crystal; space group; case; theory; result; measured
Na3As-type Na3P; -; -; BLYP; volume 24.4 Å^3/atom; volume 23.32 Å³/atom (165 K, diffraction)
orthorhombic La2Ir2Ni; Immm; (001) plane strained biaxially by +4.5%; DFT (LDA); calculated energy gap 0.00 eV; -
rhombohedral Ca2PtAu3; R-3m; in the Ca2PtNi3 lattice; DFT-r2SCAN; electrical resistivity at 300 K 14.7 μΩ-cm; -
monoclinic LuSbO4; P2/c; -; DFT-HSE06; elastic-constant Debye temperature TD 436.1 K; -
beta-Al2TiO5; Cmcm; +1% [001] uniaxial strain; HISS; calculated minimum vertical band gap 5.823 eV; -
HfAgZn; P-6m2; -; PET-OMat-S (machine-learned potential); formation energy -0.11 eV atom⁻¹; -
trigonal Ru3Rh2Ag; P3m1; -; DFT-r2SCAN; volume 14.2 Å^3/atom; -
KBa2AsO5; Immm; -; SevenNet-l3i5 (machine-learned potential); formation energy -1.97 eV atom⁻¹; -
monoclinic SnGe2Pb2; Cm; -; DFT (LDA); volume 29.7 Å^3/atom; -
cubic MgScCuZn; F-43m; -; DFT-r2SCAN; "electron-phonon coupling constant λ 0.353; mean free path of electrons at 300 K 8.419 nm"; -
hexagonal Au3Cu; P6_3/mmc; -; DFT-HSE06; calculated energy gap 0.00 eV; Au3Cu (ordered L1_2, Pm-3m): band gap 0 eV (metallic, no gap)
CsRbThPbS4; P2/m; -; MS0; "direction-averaged hole mass mh (harmonic mean) 0.675 m_e; E_mix (ref. Rb2ThPbS4 and Cs2ThPbS4, both P2/m) -5.825 meV/atom"; -